formula	space group	case	observed	functional	remark	result
GaTaC₂	P6₃mc	-	-	SevenNet-l3i5 (machine-learned potential)	-	elastic constant C44 60.58 GPa
B₄P₃N	P4̄3m	-	-	r2SCAN meta-GGA	-	elastic constant C44 219.5 GPa; Poisson's ratio (Hill average) 0.125; Vickers hardness (empirical estimate) 29.49 GPa; longitudinal speed of sound in a polycrystal 12.18 km/s; transverse speed of sound in a polycrystal 7.970 km/s; elastic Debye temperature 1201 K
RuIrNi₂Al₄	R3̄m	-	-	SevenNet-0 (machine-learned potential)	-	elastic constant C44 35.08 GPa; Poisson's ratio (Hill average) 0.406; longitudinal speed of sound in a polycrystal 5.585 km/s; transverse speed of sound in a polycrystal 2.218 km/s; elastic Debye temperature 318.7 K
MoCrNi₂	P4/mmm	-	-	SevenNet-0 (machine-learned potential)	-	elastic constant C44 113.7 GPa; Poisson's ratio (Hill average) 0.370; longitudinal speed of sound in a polycrystal 6.426 km/s; transverse speed of sound in a polycrystal 2.916 km/s; elastic Debye temperature 424.4 K
ilmenite-type magnesium metasilicate	-	-	C44 106 GPa (ilmenite structure, 298 K)	MACE-MPA-0 (machine-learned potential)	-	elastic constant C44 93.55 GPa
In₂PAs	P4̄m2	-	-	DFT (PBE)	doubtful	elastic constant C44 33.79 GPa; Poisson's ratio (Hill average) 0.297; Vickers hardness (empirical estimate) 3.803 GPa; longitudinal speed of sound in a polycrystal 4.190 km/s; transverse speed of sound in a polycrystal 2.250 km/s; elastic Debye temperature 246.3 K
PtPdSi	P6̄2m	-	-	SevenNet-l3i5 (machine-learned potential)	-	elastic constant C44 40.72 GPa
Bi₃Te₂Se	P3m1	-	-	GFN1-xTB (tight binding)	-	elastic constant C44 27.14 GPa; Poisson's ratio (Hill average) 0.375
TaAs (tantalum arsenide)	I4₁md	-	-	PET-OMAD-S (machine-learned potential)	-	elastic constant C44 91.06 GPa
Zr₂MoN₃	P3̄m1	-	-	PET-OMat-S (machine-learned potential)	-	elastic constant C44 171.7 GPa; Poisson's ratio (Hill average) 0.344; longitudinal speed of sound in a polycrystal 6.876 km/s; transverse speed of sound in a polycrystal 3.355 km/s; elastic Debye temperature 498.1 K
TiSiC2	P63mc	-	-	PET-OMat-S+D3(BJ) (machine-learned potential)	-	elastic constant C44 53.49 GPa; Poisson's ratio (Hill average) 0.317; longitudinal speed of sound in a polycrystal 8.978 km/s; transverse speed of sound in a polycrystal 4.648 km/s; elastic Debye temperature 684.0 K
ZnGeN₂ (zinc germanium nitride)	R3̄m	-	-	PET-OMAD-S (machine-learned potential)	-	elastic constant C44 54.24 GPa; Poisson's ratio (Hill average) 0.291; longitudinal speed of sound in a polycrystal 6.936 km/s; transverse speed of sound in a polycrystal 3.768 km/s; elastic Debye temperature 591.7 K
Al₂AsSb	R3m	-	-	PET-OMat-S (machine-learned potential)	-	elastic constant C44 29.03 GPa
Sb₂Te₃ (antimony telluride)	R3̄m	-	longitudinal speed of sound 2.95 km/s (polycrystal, 300 K, resonant ultrasound), transverse speed of sound 1.75 km/s (polycrystal, 300 K, resonant ultrasound), Debye temperature 162 K	DFT-LDA	-	elastic constant C44 49.77 GPa; Poisson's ratio (Hill average) 0.258; longitudinal speed of sound in a polycrystal 3.698 km/s; transverse speed of sound in a polycrystal 2.113 km/s; elastic Debye temperature 222.6 K
Hg₄SeTe₃	P4̄m2	-	-	DFT (PBEsol)	-	elastic constant C44 19.78 GPa; Poisson's ratio (Hill average) 0.360; longitudinal speed of sound in a polycrystal 2.801 km/s; transverse speed of sound in a polycrystal 1.312 km/s; elastic Debye temperature 136.8 K
TaNb	Pm3̄m	on the lattice of TaW	unstrained TaNb (alloy, Im-3m): Debye temperature 239 K (calorimetric, T³ term of normal-state heat capacity)	DFT (PBEsol)	-	elastic constant C44 55.07 GPa; Poisson's ratio (Hill average) 0.385; longitudinal speed of sound in a polycrystal 4.874 km/s; transverse speed of sound in a polycrystal 2.111 km/s; elastic Debye temperature 278.8 K